crystal, symmetry, system, experiment, functional, remark, result
Pu2SOH2, P-4m2, -, -, SevenNet-l3i5 (machine-learned potential), -, volume 16 Å3/atom
BiPt₂PdTe, P2₁/m, -, -, SCAN, doubtful: it includes the strain energy of another functional's geometry, E_form -0.2 eV/atom
wurtzite cadmium selenide, -, -, volume = 28.05 Å³/atom (diffraction), r²SCAN, -, volume 29 Å3/atom
double perovskite strontium aluminum niobate, -, (111) in-plane biaxial strain of +1.5%, -, PET-OMat-S (machine-learned potential), -, volume 13 Å3/atom
GaPt₂Fe, I4/mmm, uniaxial strain ε = +2% along [001], -, optB88-vdW, -, "near-Fermi-level density of states (DOS, window half-width ≈ 0.2 eV) 0.694 states/eV per atom; average electron speed at the Fermi level 3.434 10⁵ m/s; electron spin polarization in an energy window around E_F -62.44 %; largest atomic spin magnetic moment 2.958 μB"
Fe₅Si, P-62m, -, -, GGA-PBEsol, -, total magnetic moment per atom 0.7 Bohr magnetons per atom
Sc3Ni2Ag, P4/mmm, on the lattice of Sc3Pd2Ag, -, r²SCAN, -, bulk modulus B 70 GPa
MnSn6, Cmcm, -, -, r²SCAN, -, "near-Fermi-level density of states (DOS, window half-width ≈ 0.4 eV) 0.518 states/eV per atom; electron spin polarization in an energy window around E_F -6.24 %; largest atomic spin magnetic moment 3.631 μB"
Pb₅S₂SeTe₂, I4mm, at a pressure of 4 GPa, -, GGA-PBEsol, -, volume 28 Å3/atom
SnAg₂Se₃, Cmc2₁, -, -, MACE-MPA-0 (machine-learned potential), -, E_form -0.3 eV/atom
TiZrGe₂Se₂, P4mm, -, -, GGA-PBEsol, -, E_form -1.0 eV/atom
Pu₂O₂Se, P-3m1, -, -, GGA-PBEsol, doubtful, "near-Fermi-level density of states (DOS, window half-width ≈ 0.2 eV) 1.833 states/eV per atom; electron spin polarization in an energy window around E_F 99.98 %"
CoMoTaTi, Imm2, -, -, SOGGA11, -, E_form -0.1 eV/atom
Cu₂RhIrMo₄, P4/mmm, -, -, GGA-PBEsol, without LO-TO splitting, highest Γ-point phonon frequency 224 cm⁻¹
Zr₂HfGaN₄, P2/m, constrained to the ScHfZr₂N₄ lattice, -, r²SCAN, -, "near-Fermi-level density of states (DOS, window half-width ≈ 0.2 eV) 0.326 states/eV per atom; G_H 107.7 GPa; Young's modulus (Voigt–Reuss–Hill average) 276.7 GPa; Hill-averaged Poisson ratio 0.285; polycrystalline longitudinal sound velocity 6.452 km s⁻¹; transverse sound velocity v_t of the polycrystalline aggregate 3.539 km s⁻¹"
Co₃PO₇, R3m, -, -, optB88-vdW, "not the ground state; doubtful: the average over energy may be far from the value at the Fermi level itself, and can even change the other way", "near-Fermi-level density of states (DOS, window half-width ≈ 0.4 eV) 0.559 states/eV per atom"